Computed values

| Formula | Symmetry | Case | Theory | Remark | Result | experimental value |
|---|---|---|---|---|---|---|
| Ca6Si2NF | Fm-3m | - | PET-MAD-S 1.6 (machine-learned potential) | - | G_H 45.92 GPa; E_VRH 105.8 GPa; single-crystal elastic constant C11 114.6 GPa; single-crystal elastic constant C12 18.74 GPa; single-crystal elastic constant C44 44.63 GPa; Voigt-Reuss-Hill Poisson ratio ν_VRH 0.152 | - |
| MoCr4Ga | F-43m | - | HSE | - | D(E) averaged from about 0.2 eV below to about 0.2 eV above E_F 0.399 states/eV per atom; G_H 107.4 GPa; E_VRH 282.6 GPa; single-crystal elastic constant C11 368.8 GPa; single-crystal elastic constant C12 198.4 GPa; single-crystal elastic constant C44 125.4 GPa | - |
| Ga5In3N7As | P3m1 | - | r²SCAN+rVV10 | - | mass density 6.394 g/cm³; mean nearest-neighbor separation 2.020 angstrom; lattice parameter a 3.394 angstrom; lattice parameter c 22.54 angstrom; average of the 4 shortest interatomic distances from the In site 2.129 angstrom | - |
| CsRbLi2SnO4 | P-1 | - | GGA-PBEsol | - | effective mass of electrons 0.43 m_0 | - |
| YMnFeSi2 | F222 | at 12 GPa | r²SCAN | - | calculated band-gap energy 0.00 eV | - |
| Rb2PuO2Cl4 | C2/m | - | PBEsol+U | - | net magnetic moment μ 0.22 μB per atom | - |
| antiperovskite Ba3SnO | Pm-3m | (001) plane strained biaxially by -1.5% | HSE | - | calculated direct band gap 0.182 eV | - |
| MnRu2Zn | Fm-3m | - | GGA-PBEsol | not the ground state | Debye temperature (elastic) 382.6 K | - |
| SnZnSe2 | - | ultrathin sheet | GGA-PBEsol | - | calculated band-gap energy 1.23 eV | - |
| Y6WO12 | R-3 | under 8 GPa | LDA | - | calculated direct band gap 3.035 eV | - |
| CuAuSn | I4/mmm | +3% biaxial strain in the (001) plane, other dimensions held | HSE | - | D(E) averaged from about 0.2 eV below to about 0.2 eV above E_F 0.270 states/eV per atom; strain energy 19.74 meV/atom; mean biaxial stress (tension positive) 5.212 GPa | - |
| C14H18Ag2Cl4N2 | C2/m | (001) plane strained biaxially by +3% | r²SCAN | - | calculated direct band gap 1.046 eV | - |
| Sr2SnAs2 | Immm | - | HSE | - | D(E) averaged from about 0.2 eV below to about 0.2 eV above E_F 0.263 states/eV per atom | - |
| Na4HgP2 | R-3m | - | GGA-PBEsol | - | calculated band-gap energy 0.92 eV | - |
| NaCd2InS4 | I-42m | at the lattice parameters of AgCd2InS4 | HSE | - | calculated band-gap energy 2.72 eV | - |
| Ca5Ga4Sn | P4/mmm | - | r²SCAN-L | doubtful: it includes the strain energy of another functional's geometry | formation energy -0.49 eV per atom | - |
| Mo4CrSi3 | I4/mcm | - | r²SCAN | - | lattice parameter a 9.579 angstrom; lattice parameter c 4.773 angstrom; mass density 7.886 g/cm³; mean nearest-neighbor separation 2.485 angstrom | - |
| In3GaAs3Sb | P4/mmm | - | LDA | - | D(E) averaged from about 0.2 eV below to about 0.2 eV above E_F 0.527 states/eV per atom | - |
| Sc2LiAgTe4 | Ima2 | - | HSE | - | calculated direct band gap 1.099 eV; harmonic mean of the directional hole effective masses 0.471 m_0 | - |
| Rb2CuNiCl6 | P-3m1 | - | GGA-PBEsol | - | D(E) averaged from about 0.2 eV below to about 0.2 eV above E_F 0.419 states/eV per atom; spin polarization near the Fermi level 87.63 %; largest local spin magnetic moment μ_spin 1.286 μB | - |
| Mg4IrPtAl2 | P-6m2 | (0001) plane strained biaxially by +2% | SCAN+rVV10 | doubtful | strain energy 9.690 meV/atom | - |
| RhPdNi2Ge2 | P4mm | ε_[100] = -0.75%, uniaxial | LDA | - | D(E) averaged from about 0.2 eV below to about 0.2 eV above E_F 0.397 states/eV per atom | - |
| Fe2CoNi4 | Imm2 | - | HSE12s | - | calculated band-gap energy 0.00 eV | - |
| Al5PAs2Sb2 | I-4m2 | - | GGA-PBEsol | - | lowest optical phonon frequency at Γ (imaginary shown as negative) 54.22 cm^-1 | - |
| Zn2Pb2As3P | C2 | - | GGA-PBEsol | - | D(E) averaged from about 0.2 eV below to about 0.2 eV above E_F 0.050 states/eV per atom | - |
| TiSiO4 | I-4m2 | - | LAK | - | harmonic mean of the directional hole effective masses 3.595 m_0 | - |
| Fr4Mg2TeSe3 | Cm | - | GGA-PBEsol | - | harmonic mean of the directional hole effective masses 1.200 m_0 | - |
| ZnCdTeSe | P4/mmm | - | r²SCAN | - | D(E) averaged from about 0.2 eV below to about 0.2 eV above E_F 0.351 states/eV per atom; average electron speed at the Fermi level 4.449 10⁵ m/s | - |
| PuSb | P4/mmm | - | OFR2 | - | V/N 25.8 Å3/atom | PuSb (Fm-3m): volume 30.15 Å³/atom (diffraction) |
| Sc5Co4Ga | P4/mmm | +2.4% uniaxial strain along [100], other dimensions held | GGA-PBEsol | - | net magnetic moment μ 0.05 μB per atom | - |
| Nb8In | I4/mmm | - | HSE | - | calculated band-gap energy 0.00 eV | - |
| WZrS2Se2 | P3m1 | - | rev-vdW-DF2 | - | formation energy -0.96 eV per atom | - |